Simulation summary

- Li8SO3 in No. 221: PBE volume per atom 10.0 Å³/atom
- columbite titanium(IV) oxide(001) slab, 9.9 Å film: SCAN E_vac − E_VBM 7.36 eV; vs experiment: TiO2 (P42/mnm): ionisation energy = 7.36 eV (single crystal, (001) face, photoelectron spectroscopy)
- ordered Sc0.5Ga0.5N in No. 166: PBE computed band gap 1.46 eV
- Sc2BiSbSe2Te4 in No. 6: PBE (remark: doubtful) lattice parameter c 10.93 Å